compound; space group; experiment; theory; volume [Å³ per atom]
Rb2TlMg2Br7; I4/mmm, No. 139; -; r2SCAN+rVV10; 31.4
Ti5AlPb2; I4/mcm, No. 140; -; DFT-r2SCAN; 18.7
Fr2NaAl3F12; R-3m, No. 166; -; DFT-r2SCAN; 14.7
MnIn2GeO6; R3, No. 146; -; r2SCAN+U; 11.5
C12H6N4; C2/c, No. 15; volume 11.37 Å³/atom (293 K, diffraction); r2SCAN+rVV10; 10.6
NaAuSn; Pnma, No. 62; volume 22.83 Å³/atom (diffraction); DFT-r2SCAN; 23.3
sodium niobate (phase Q); -; volume 12.28 Å³/atom (diffraction); DFT-r2SCAN; 11.9
CoNi2RhIr; P2_1/m, No. 11; -; DFT-r2SCAN; 12.2
ScHf2Pd3; P4/mmm, No. 123; -; DFT-r2SCAN; 18.2
rock-salt nickel hydride; -; -; DFT-r2SCAN; 6.2
WMo2NiB3; Cmcm, No. 63; -; DFT-r2SCAN; 10.2
cubic Laves phase CaRh2; -; -; DFT-r2SCAN; 17.6
Sc2Mn3Ni; C2/m; -; DFT-r2SCAN; 16.0
plutonium pentafluoride; I4/m, No. 87; -; r2SCAN+rVV10; 14.7
C16H20O; P-1; -; r2SCAN+rVV10; 8.0
strontium manganate(VI); P2_1/c, No. 14; -; r2SCAN+U; 14.2